Simulation summary

## BaPbHf2O6 in Pmm2
PBE results
remark: doubtful: it includes the strain energy of another functional's geometry
energy of formation: -2.99 eV/atom

## tetragonal YSi2VO8 in #119
PBE results
energy of formation: -2.54 eV/atom

## cubic ZnSe (zinc monoselenide) in #225
SevenNet-l3i5 (machine-learned potential) results
energy of formation: -0.41 eV/atom
measured: ZnSe (F-43m): formation enthalpy -164 kJ/mol (experimental value from handbooks)

## MgPbPt6O8 in Pm-3
LDA results
remark: doubtful: it includes the strain energy of another functional's geometry
energy of formation: -0.93 eV/atom

## hexagonal LiCu5 in #191
SCAN results
energy of formation: 0.04 eV/atom

## LaRu3SiSb in P-6m2
PBEsol results
energy of formation: -0.43 eV/atom

## orthorhombic As4S3Te3 in #71
LDA results
energy of formation: 0.10 eV/atom

## monoclinic NaAgGeS3 in #4
PBEsol results
remark: doubtful: it includes the strain energy of another functional's geometry
energy of formation: -0.52 eV/atom

## Fe6PtCu in P4/mmm
vdW-DF-cx results
remark: doubtful: it includes the strain energy of another functional's geometry
energy of formation: 0.06 eV/atom

## trigonal WReSe3Te in #156
PBE+D3(BJ) results
energy of formation: -0.18 eV/atom

## trigonal Ge3Si in #156
TPSS results
remark: doubtful: it includes the strain energy of another functional's geometry
energy of formation: 0.02 eV/atom

## trigonal TaMo3S4Se4 in #156
PET-MAD-S 1.6 (machine-learned potential) results
remark: doubtful: it includes the strain energy of another functional's geometry
energy of formation: -0.89 eV/atom

## hexagonal GaAs (gallium monoarsenide) in #194
PBEsol+D3(BJ) results
energy of formation: -0.04 eV/atom
measured: GaAs (F-43m): formation enthalpy -71 kJ/mol, or -0.368 eV/atom (298 K)

## monoclinic HfTa3C4 in #12
RPBE results
remark: doubtful: it includes the strain energy of another functional's geometry
energy of formation: -0.75 eV/atom

## Au2Mg in I4/mmm
r²SCAN results
energy of formation: -0.48 eV/atom

## trigonal Al2B4N3As3 in #156
PBE+rVV10L results
remark: doubtful: it includes the strain energy of another functional's geometry
energy of formation: 0.18 eV/atom

## Bi4Se3Te3 in C2/m
LDA results
energy of formation: -0.24 eV/atom

## orthorhombic AuNiIn8 in #21
PBEsol results
energy of formation: -0.06 eV/atom

## trigonal Bi5PSe3Te3 in #156
rVV10 results
energy of formation: -0.23 eV/atom

## trigonal Zn2In2S5 in #164
vdW-DF-C09 results
energy of formation: -0.81 eV/atom

## monoclinic S3Cl2 (dichlorotrisulfane) in #14
optB88-vdW results
remark: doubtful: it includes the strain energy of another functional's geometry
energy of formation: -0.31 eV/atom

## rhombohedral Pb2SeTe in #166
PBEsol results
remark: doubtful: it includes the strain energy of another functional's geometry
energy of formation: -0.47 eV/atom

## monoclinic Nb2TiMoS8 in #8
AM05 results
remark: doubtful: it includes the strain energy of another functional's geometry
energy of formation: -0.74 eV/atom

## C14 TiZn2 in P63/mmc
PET-OMAD-S (machine-learned potential) results
energy of formation: -0.21 eV/atom

## tetragonal Sr2MnFeO6 in #123
PBEsol results
energy of formation: -2.23 eV/atom

## orthorhombic RbZnNiF6 in #74
PBE+U results
energy of formation: -2.45 eV/atom

## orthorhombic NaLaRu2O6 in #44
r²SCAN results
energy of formation: -1.98 eV/atom

## cubic double perovskite strontium chromium rhenium oxide
rSCAN results
remark: doubtful: it includes the strain energy of another functional's geometry
energy of formation: -2.43 eV/atom

## In2GaNAs2 in P3m1
PBE+D3(BJ) results
energy of formation: 0.16 eV/atom

## monoclinic Sc5Al2N7 in #12
r²SCAN results
energy of formation: -1.90 eV/atom

## tetragonal Pb3Mg3S2Se4 in #99
PBEsol results
remark: doubtful: it includes the strain energy of another functional's geometry
energy of formation: -0.84 eV/atom

## monoclinic Ga5InP4As2 in #8
PBEsol results
energy of formation: -0.33 eV/atom